Computed values

With SevenNet-l3i5 (machine-learned potential), we obtain for SeTe2Zn3 in Cmc21 (+1.5% (001) biaxial strain) an atomic volume of 28 Å^3/atom.

Calculations on GaAl2P3 in Cmc21 (Cmc21 order with 44% unlike pairs) with GGA-PBE yield a calculated density of 2.873 g/cm^3, an avg. NN distance r_NN of 2.379 Å, an a-axis lattice constant of 3.888 Å, a unit-cell edge length b of 20.17 Å and a lattice constant c of 6.386 Å.

Calculations on TaW4 in C2/m with EAM (force field) yield an atomic volume of 16 Å^3/atom.

With MACE-MPA-0 (machine-learned potential), we obtain for HfMo2N6W3 in P-3m1 (+2% (0001) biaxial strain) a strain energy of 16.72 meV/atom and a half-trace of the in-plane stress tensor (compression negative) of 11.96 GPa.

Calculations on Co2InSb in C2/m (-3% (100) biaxial strain) with GGA-PBEsol yield an atomic volume of 15 Å^3/atom.

Calculations on Bi3Sr4 in I-43d (+1.2% [110]/[001] shear strain) with GGA-PBE (remark: doubtful) yield a density of states within about 0.4 eV of the Fermi energy of 0.561 states/eV per atom.

Measurements on MgF2 (P42/mnm) find a volume of 10.87 Å³/atom (diffraction). With SevenNet-0 (machine-learned potential), we obtain for fluorite-type magnesium fluoride an atomic volume of 10 Å^3/atom.

Calculations on GeZr2SiO8 in Cmm2 with MACE-MPA-0 (machine-learned potential) yield an atomic volume of 11 Å^3/atom.

With r²SCAN, we obtain for Y2GaAlN4 in P2/m (remark: without LO-TO splitting) a highest-frequency Γ mode without LO–TO splitting of 629 cm-1.

With GGA-PBEsol, we obtain for As3NSi3 in P63/m (+3% (0001) biaxial strain) a strain energy of 13.25 meV/atom and a half-trace of the in-plane stress tensor (compression negative) of 3.595 GPa.

Calculations on N3TaW2 in R32 (+2% (0001) biaxial strain) with GGA-PBEsol yield a density of states within about 0.2 eV of the Fermi energy of 0.467 states/eV per atom, a strain energy of 17.37 meV/atom and a half-trace of the in-plane stress tensor (compression negative) of 13.07 GPa.

With vdW-DF-C09, we obtain for F6IrRb2 in P-3m1 a total magnetic moment per atom of 0.1 Bohr magnetons per atom.

As measured, Mg2Sn (Fm-3m) has a volume of 25.80 Å³/atom (diffraction). With GGA-PBEsol, we obtain for cubic magnesium stannide an atomic volume of 26 Å^3/atom.

With PET-OMat-S (machine-learned potential), we obtain for GaH4Li4 in I4/m a modulus of rigidity (Hill average) of 34.51 GPa, an isotropic Young's modulus in the Voigt–Reuss–Hill (VRH) scheme of 77.14 GPa, an elastic constant C11 of 66.18 GPa, an elastic constant C12 of 13.18 GPa, an elastic constant C13 of 17.35 GPa and an elastic constant C33 of 75.68 GPa.

With CHGNet 0.3.0 (machine-learned potential), we obtain for AuSSbSe in Amm2 an atomic volume of 23 Å^3/atom.

As measured, BN (hexagonal (layered), P63/mmc) has a smallest direct gap of 6.42 eV (film, 300 K, photocurrent excitation spectroscopy). With GW (G0W0 from PBE), we obtain for w-BN in P63mc (-1% uniaxial strain along [11-20]) a calculated smallest valence-to-conduction band gap at the same k-point of 10.32 eV.

With rev-vdW-DF2, we obtain for ordered W0.5Mo0.5SSe in P-6m2 (-1.2% (0001) biaxial strain) an a-axis lattice constant of 3.193 Å, a lattice constant c of 12.82 Å, a calculated density of 7.360 g/cm^3, an avg. NN distance r_NN of 2.469 Å, a shortest center-to-vertex distance in the S coordination polyhedron of 2.422 Å and a longest S bond length in the first coordination shell of 2.422 Å.

When MnB (Pnma) is measured, the volume is 8.58 Å³/atom (diffraction). With GGA-PBEsol, we obtain for FeB-type MnB in Pnma an atomic volume of 8 Å^3/atom.

With GGA-PBEsol, we obtain for GeAl in Cmmm a ΔH_f of 0.2 eV/atom.

With MACE-MPA-0 (machine-learned potential), we obtain for Co8Mo3Ti in P-4m2 a lowest ω_opt(Γ) (< 0 if imaginary) of 24.10 cm-1.

With GGA-PBEsol, we obtain for ordered Si0.5Ge0.5 in P63/mmc an atomic volume of 18 Å^3/atom.

With GGA-PBE, we obtain for ordered Ta0.8Nb0.2N in Amm2 (-3% (001) biaxial strain) a density of states within about 0.2 eV of the Fermi energy of 0.056 states/eV per atom, a strain energy of 50.92 meV/atom and a half-trace of the in-plane stress tensor (compression negative) of -25.90 GPa.

With GGA-PBE, we obtain for ordered CdS0.5Se0.25Te0.25 in P3m1 an atomic volume of 29 Å^3/atom.

In the lab, unstrained CsCdCl3 (Pm-3m) shows a volume of 28.12 Å³/atom (diffraction). Calculations on cubic CsCdCl3 in Pm-3m (+1% biaxial strain in the (001) plane) with PET-OMAD-S+D3(BJ) (machine-learned potential) yield an atomic volume of 28 Å^3/atom.

With GGA-PBEsol, we obtain for NbRh in Pmma (+4.5% shear strain between [010] and [100]) a density of states within about 0.2 eV of the Fermi energy of 1.017 states/eV per atom, an average electron speed at the Fermi level of 3.961 10⁵ m/s, a strain energy of 6.320 meV/atom and a shear component of the stress tensor of 3.055 GPa.

Calculations on MoSeTe in P-6m2 with rev-vdW-DF2 yield an a-axis lattice constant of 3.422 Å, a lattice constant c of 13.59 Å, a calculated density of 7.287 g/cm^3 and an avg. NN distance r_NN of 2.642 Å.

Calculations on In2Ga3AlP6 in P3m1 (on the lattice of In2Ga3AlAs6) with GGA-PBEsol yield an elastic constant C33 of 110.4 GPa, an elastic constant C44 of 34.92 GPa, a Poisson's ratio (Voigt–Reuss–Hill average) of 0.163, a speed of sound (longitudinal, polycrystalline) of 5.096 km/s, a polycrystalline transverse sound velocity of 3.232 km/s and a θ_D from the mean sound velocity of 364.3 K.

Calculations on In2AlGaSb3As in Cm with PET-OMat-S (machine-learned potential) (remark: without LO-TO splitting) yield a highest-frequency Γ mode without LO–TO splitting of 310 cm-1.

Measurements on LuVO4 (zircon-type, I41/amd) find a = 7.024, c = 6.229 Å (single crystal, 296 K, single-crystal X-ray diffraction) and a density of 6.266 g/cm³ (single crystal, 296 K, X-ray density, single-crystal X-ray diffraction). With GGA-PBE, we obtain for zircon-type LuVO4 in I41/amd (+4.5% uniaxial strain along [001]) an a-axis lattice constant of 7.000 Å, a lattice constant c of 6.538 Å, a calculated density of 6.011 g/cm^3, an avg. NN distance r_NN of 1.812 Å, a shortest center-to-vertex distance in the O coordination polyhedron of 1.726 Å and a longest O bond length in the first coordination shell of 1.726 Å.

With GGA-PBE, we obtain for Ti7Cu3Al4 in P4mm (-3% biaxial strain in the (001) plane, other dimensions held) an avg. NN distance r_NN of 2.701 Å, a shortest center-to-vertex distance in the Al coordination polyhedron of 2.732 Å and a longest Al bond length in the first coordination shell of 2.817 Å.

With GGA-PBEsol, we obtain for a sheet of CdHgBr4 an ionization potential (IP) of 7.1 eV.

With PET-OMAD-S (machine-learned potential), we obtain for Zn3S2Se in P3m1 an atomic volume of 20 Å^3/atom.